compound & symmetry & system & theory & remark & result & expt. \\
\hline
Na2RuO2Cl4 & I4/mmm, No. 139 & - & r²SCAN & without LO-TO splitting & highest-frequency Γ mode without LO–TO splitting 906 cm^-1 & - \\
strontium silver gold germanide (SrAgAuGe2) & I-4m2, No. 119 & - & PET-OMat-S (machine-learned potential) & - & Hill shear modulus 27.05 GPa; polycrystalline Young's modulus (Hill) 70.81 GPa; elastic modulus C11 104.2 GPa; elastic modulus C12 23.51 GPa; elastic modulus C13 51.58 GPa; elastic modulus C33 99.27 GPa & - \\
scheelite-type BaMoO4 & - & - & r²SCAN & - & lowest ω_opt(Γ) (< 0 if imaginary) 77.16 cm^-1; mean electronic dielectric constant ε_∞ 3.376; zero-frequency electronic refractive index (directional average) 1.837; extraordinary minus ordinary refractive index -0.006 & - \\
HfTiGe2Te2 & P4mm & - & GGA-PBEsol & without LO-TO splitting & highest-frequency Γ mode without LO–TO splitting 273 cm^-1 & - \\
intermetallic Sc2PdAg & Fm-3m, No. 225 & - & MACE-MPA-0 (machine-learned potential) & without LO-TO splitting & highest-frequency Γ mode without LO–TO splitting 170 cm^-1 & - \\
Zr5MoN6 & P-3m1 & - & PBEsol+DMFT & - & largest paramagnetic-state d-shell local moment at long times 0.344 μB; maximum short-time (τ = 0) d-shell moment 1.716 μB; quasiparticle mass renormalization 1.147 & - \\
CdZn3S2Te2 & Pm, No. 6 & - & r²SCAN & - & formation enthalpy -0.7 eV/atom & - \\
Ba2ZrSnO6 & Fm-3m & - & HSE & - & density ρ 6.725 g cm⁻³; average nearest-neighbor distance 2.243 Å; a-axis length 8.308 Å; mean Ba–neighbor distance (12 nearest neighbors) 2.937 Å & - \\
magnesium rhodium nickel carbide (MgRh2NiC) & P4/mmm, No. 123 & ε_biax = -0.8% in the (110) plane & r²SCAN & - & lowest ω_opt(Γ) (< 0 if imaginary) 76.70 cm^-1 & - \\
SiGe & Amm2, No. 38 & - & LDA & - & lowest ω_opt(Γ) (< 0 if imaginary) 72.75 cm^-1 & - \\
intermetallic SrIrPdGa2 & I-4m2, No. 119 & - & GGA-PBEsol & - & average DOS within approximately ±0.2 eV of the Fermi level 0.459 states/eV per atom; Hill shear modulus 44.05 GPa; polycrystalline Young's modulus (Hill) 113.9 GPa; elastic modulus C11 139.9 GPa; elastic modulus C12 73.30 GPa; elastic modulus C13 69.19 GPa & - \\
Hg2Zn2S3Te & P3m1, No. 156 & - & PET-OMAD-S (machine-learned potential) & - & Hill shear modulus 17.34 GPa; polycrystalline Young's modulus (Hill) 47.10 GPa; elastic modulus C11 70.75 GPa; elastic modulus C12 43.68 GPa; elastic modulus C13 40.71 GPa; elastic modulus C33 117.1 GPa & - \\
intermetallic ZrRh2Cu & Fm-3m, No. 225 & with the lattice vectors of NbRh2Cu & optB86b-vdW & - & average DOS within approximately ±0.2 eV of the Fermi level 0.864 states/eV per atom; mean Fermi speed 2.694 10⁵ m/s & - \\
Al5N2P2Sb & R3m, No. 160 & +2.25% uniaxial deformation along [11-20] & GGA-PBEsol & - & lowest ω_opt(Γ) (< 0 if imaginary) 42.49 cm^-1 & - \\
intermetallic Ta6NiPt & Pm-3, No. 200 & - & M06-SX & - & average volume per atom 17 Å³/atom & - \\
FrK4Br5 & Immm & - & PBEsol+SOC & doubtful: it includes the strain energy of another functional's geometry & formation enthalpy -1.8 eV/atom & - \\
Rb2H2SSe & Pm, No. 6 & - & SevenNet-l3i5 (machine-learned potential) & - & lowest ω_opt(Γ) (< 0 if imaginary) 28.32 cm^-1 & - \\
La2Ge2Se & R-3m, No. 166 & pressurized to 6 GPa & HSE & without LO-TO splitting & highest-frequency Γ mode without LO–TO splitting 214 cm^-1 & - \\
SnGe5C2 & R3m, No. 160 & +1.5% biaxial (0001) strain at constant perpendicular cell length & TPSS & - & calculated band gap 0.0 eV & - \\
Sn5SiC2 & R3m, No. 160 & - & r²SCAN & - & average DOS within approximately ±0.2 eV of the Fermi level 0.189 states/eV per atom & - \\
MnNi4 & I4/m & - & MEAM (force field) & - & Hill shear modulus 75.40 GPa; polycrystalline Young's modulus (Hill) 199.0 GPa; elastic modulus C11 267.0 GPa; elastic modulus C12 134.6 GPa; elastic modulus C13 151.5 GPa; elastic modulus C33 245.7 GPa & MnNi4 (alloy, Fm-3m): Young's modulus 191 GPa (nanoindentation) \\
WOF3 & Cmcm, No. 63 & ε_biax = +1.6% in the (100) plane & HISS+SOC & - & average DOS within approximately ±0.2 eV of the Fermi level 0.166 states/eV per atom & - \\
intermetallic YRuCu & Imma, No. 74 & - & r2SCAN+SOC & - & calculated band gap 0.0 eV & - \\
intermetallic NbAu4 & I4/m, No. 87 & - & PET-OMat-S (machine-learned potential) & - & formation enthalpy -0.1 eV/atom & - \\